Formula; Space group; Case; Functional; Result; measured
Cu₂SnS₃; Imm2, no. 44; -; r²SCAN-L; DOS within ~0.2 eV of E_F 0.055 states/eV per atom; -
CuS2C2O6F6; P-1; sheet, 1 layer; rVV10; "reciprocal of the direction-averaged inverse hole effective mass 2.705 m₀; maximum site-projected spin moment 0.679 Bohr magnetons"; -
GeSiCSn; Pmm2; (010) surface, 13.2 Å film; PBEsol; γ_surf 1.04 J/m2; -
orthorhombic AgCNS; -; -; GW (G0W0@r²SCAN); "calculated largest energy gap near the Fermi level 3.819 eV; calculated E_LUMO − E_HOMO 3.819 eV"; AgCNS (C2/c): band gap 3.4 eV (powder, nanostructure, diffuse reflectance)
Cr₈BC₃; P422, no. 89; -; r2SCAN; V/N 8.9 A^3/atom; -
TiSn₂PtSe₈; P1, no. 1; -; rVV10; DOS within ~0.4 eV of E_F 0.358 states/eV per atom; -
RhCoNiAl3; P3m1; (11-20) surface, 6.1 Å film; PBEsol; γ_surf 1.94 J/m2; -
BeZnS₂; Cm, no. 8; (112̄0) surface, 5.4-Å-thick slab; PBEsol; γ_surf 0.60 J/m2; -